Simulation summary

r²SCAN+D3(BJ) run on WSnS4 [No. 187] finished: ρ_calc = 5.942 g/cc, average nearest-neighbor distance = 2.495 Å, lattice constant a = 3.367 Å, c-axis lattice parameter = 12.26 Å, mean distance d_avg of the 6 nearest atoms from the Sn site = 2.535 Å
SevenNet-l3i5 (machine-learned potential) run on Sr2ZnO2Cl2 [No. 12] finished: formation enthalpy = -2.28 eV per atom
DFT-LDA run on La2YO2 [No. 139] finished: mean atomic volume = 26.8 A^3/atom
HSE06 hybrid DFT run on Ti2InN [R-3m] finished: single-crystal elastic constant C13 = 90.59 GPa, single-crystal elastic constant C33 = 282.1 GPa, single-crystal elastic constant C44 = 82.20 GPa, VRH Poisson's ratio = 0.246, longitudinal acoustic velocity (polycrystalline average) = 6.611 km s⁻¹, aggregate shear-wave velocity V_S = 3.839 km s⁻¹
OFR2 run on Ga3NSb2 [P3m1] finished: mean atomic volume = 22.5 A^3/atom
r2SCAN meta-GGA run on Zr2FeIn [No. 123] (remark: doubtful: it relaxed to a cell whose proportions differ from the given one's by over 8%) finished: lowest zone-center optical phonon frequency (negative if imaginary) = 100.2 cm^-1, spectral reflectance at 589 nm = 53.98 %, index of refraction at 589 nm = 3.955, absorption index k at 589 nm = 3.134, index of refraction at 193 nm = 1.197, absorption index k at 193 nm = 2.289
DFT (PBEsol) run on Ca2HfFeO6 [Fm-3m] finished: magnetic moment per atom = 0.20 μ_B/atom
rVV10 run on C8H10 [No. 14], pressurized to 2 GPa finished: mean atomic volume = 7.5 A^3/atom; vs experimental value: C8H10 (P21/c) at ambient pressure: volume = 9.18 Å³/atom (160 K, diffraction)
MS2 run on YHf2Co3 [No. 123] finished: spin polarisation near the Fermi level = 43.78 %
optPBE-vdW run on Mn2Al [No. 139], biaxial ε_∥ = +0.5%, (110) plane finished: density of states N(E) averaged over approximately E_F ± 0.2 eV = 0.966 states/eV per atom, mean carrier speed at the Fermi energy = 2.053 10⁵ m/s, energy relative to the unstrained structure = 0.669 meV atom⁻¹, ⟨σ_∥⟩ (tension positive) = 1.964 GPa
r2SCAN meta-GGA run on AlBN2 [No. 160] (remark: doubtful) finished: harmonic mean of the directional hole effective masses = 0.671 m_e
HSE06 hybrid DFT run on Lu3AlO6 [No. 36] finished: calculated smallest valence-to-conduction band gap at the same k-point = 5.806 eV
SCAN run on half-Heusler TiNiGe [F-43m] finished: mean atomic volume = 14.6 A^3/atom
MS0 run on CsCl-type USb finished: density of states N(E) averaged over approximately E_F ± 0.2 eV = 2.222 states/eV per atom, mean carrier speed at the Fermi energy = 1.190 10⁵ m/s, spin polarisation near the Fermi level = 87.23 %, maximum atom-resolved spin moment = 2.549 μB, total energy with respect to the NaCl-type structure = -108.5 meV atom⁻¹; vs experimental value: USb (NaCl type, Fm-3m): ordered moment = 2.82 μB (for U, extrapolated to 0 K, neutron diffraction)
mBEEF run on VCo3 [No. 139] (remark: doubtful) finished: magnetic moment per atom = 0.73 μ_B/atom
DFT-LDA run on ordered SnSe0.75Te0.25, nanosheet, biaxial strain ε_∥ = +1.5% finished: E_vac − E_VBM = 4.82 eV
DFT (PBEsol) run on C15 YCo2 finished: magnetic moment per atom = 0.57 μ_B/atom; vs experimental value: YCo2 (amorphous): saturation moment per atom = 1.07 μB (approximate, moment per Co atom)
DFT (PBEsol) run on marcasite FeS2 [Pnnm], +2.4% uniaxial strain along [010], other dimensions held finished: energy relative to the unstrained structure = 9.909 meV atom⁻¹, axial stress under uniaxial loading (tensile positive) = 9.781 GPa
DFT (PBEsol) run on Y4Ni3Pt [No. 123], fixed Y4Rh3Pt cell finished: average nearest-neighbor distance = 2.938 Å, mean distance d_avg of the 8 nearest atoms from the Ni site = 2.940 Å
EV93 run on CaGeSe2O8 [No. 166], fixed CaGeS2O8 cell finished: calculated smallest valence-to-conduction band gap at the same k-point = 3.126 eV
HSE06 hybrid DFT run on AgGa2PSe2 [No. 119], biaxial ε_∥ = -0.5%, (001) plane finished: mean atomic volume = 23.3 A^3/atom
DFT-LDA run on Sr4CrFeO6 [No. 12], -0.8% strain applied along the [001] axis finished: magnetic moment per atom = 0.00 μ_B/atom
SevenNet-l3i5 (machine-learned potential) run on Ba2Cd2Sb2O [I4/mmm] finished: formation enthalpy = -0.93 eV per atom
DFT (PBEsol) run on ordered Cd0.5Hg0.5S0.5Te0.5 [No. 156], biaxial ε_∥ = +1.5%, (11-20) plane finished: mean atomic volume = 30.0 A^3/atom